PbSc2TiO6 in R32, P = 6 GPa | LDA | theoretical direct band gap: 1.755 eV
cubic ZnS, ε_biax = -2.4% in the (001) plane | HSE | theoretical direct band gap: 3.488 eV [measured: unstrained ZnS (zincblende, F-43m): band gap 3.68 eV (300 K)]
AlAsO4 in P3121 | HSE06@PBE | theoretical direct band gap: 5.745 eV
AlBN2 in Pmm2, at 3 GPa | PBE0 (remark: doubtful: the step to a band edge, which was taken from another method's bands, may not hold here) | theoretical direct band gap: 5.046 eV
thortveitite-type In2Ge2O7, +1.2% [001] uniaxial strain | GGA-PBEsol | theoretical direct band gap: 1.970 eV [measured: unstrained In2Ge2O7 (C2/m): band gap 4.43 eV]
BiSb3Se3Te3 in R3m | PBE0 | theoretical direct band gap: 0.932 eV
MgZn3Se2Te2 in P3m1, ε_biax = +0.8% in the (0001) plane | HSE | theoretical direct band gap: 1.732 eV
Ga2AlAs2Sb in Imm2 | GW (G0W0@PBE) | theoretical direct band gap: 1.198 eV
In2GaAlN4 in Cm, ε_biax = -1% in the (001) plane | GGA-PBE | theoretical direct band gap: 0.740 eV
K3TaO8 in I-42m, +1.5% biaxial strain in the (001) plane, other dimensions held | HSE06@PBE | theoretical direct band gap: 5.733 eV
Li2Sr2CTe in Pmn21, +0.8% [100] uniaxial strain | GGA-PBEsol | theoretical direct band gap: 0.626 eV
BAs in P63/mmc | TASK | theoretical direct band gap: 0.429 eV [measured: BAs (zinc blende, F-43m): smallest direct gap 4.12 eV (300 K, spectroscopic ellipsometry)]
Pb2MgS2Se in P3m1 | LAK | theoretical direct band gap: 1.545 eV
Sb2S3 in R-3m | HSE | theoretical direct band gap: 0.569 eV [measured: Sb2S3 (Pnma): smallest direct gap 1.72 eV (single crystal, optical absorption)]
bromellite (BeO), ε_biax = +2.4% in the (10-10) plane | RPBE | theoretical direct band gap: 7.237 eV [measured: unstrained BeO (P63mc): band gap 10.6 eV]
ZrPtSi in F-43m, -1.5% biaxial strain in the (001) plane | GGA-PBE | theoretical direct band gap: 1.800 eV
Hf2TiSnS8, two-dimensional (2D) nanosheet, in-plane uniaxial ε = +1.5%, ⊥ shortest lattice translation, other dimensions kept constant | GGA-PBEsol | theoretical direct band gap: 0.892 eV
CdSnF6 in R-3 | GGA-PBE | theoretical direct band gap: 3.856 eV
BaMoS4 in I41/a | r²SCAN | theoretical direct band gap: 1.388 eV
HfSSe, two-dimensional (2D) nanosheet, in-plane strain: +2.4%, biaxial | HSE06@PBE | theoretical direct band gap: 2.009 eV
CdGeO3 in R-3c, +2% biaxial strain in (0001), no Poisson relaxation | r²SCAN | theoretical direct band gap: 1.317 eV
BaSrHfPbO6 in P42/mmc | PW91 | theoretical direct band gap: 1.850 eV
Mg2SnSiAs4 in I-4 | mBJ | theoretical direct band gap: 1.818 eV
GeP, two-dimensional (2D) nanosheet | GGA-PBE | theoretical direct band gap: 1.796 eV
Sn4ZnSe5 in I4/mmm | LAK | theoretical direct band gap: 0.936 eV
NaYF4 in R-3m, P = 2.5 GPa | LDA | theoretical direct band gap: 6.896 eV
WS3 in P-421m | HSE | theoretical direct band gap: 1.888 eV
Hg2Zn5S6Te in R3m | HSE | theoretical direct band gap: 0.354 eV
rock salt SrSe | GGA-PBE | theoretical direct band gap: 3.011 eV [measured: smallest direct gap 4.47 eV (single crystal, optical spectra)]
Rb2TaNbO6 in Pmm2, P = 5 GPa | HSE06@PBE | theoretical direct band gap: 4.011 eV
MgSiAs2 in Pna21 | HSE03 | theoretical direct band gap: 2.121 eV [measured: MgSiAs2 (I-42d): band gap 1.83 eV]
MgScAlO4 in R3m | LAK | theoretical direct band gap: 5.365 eV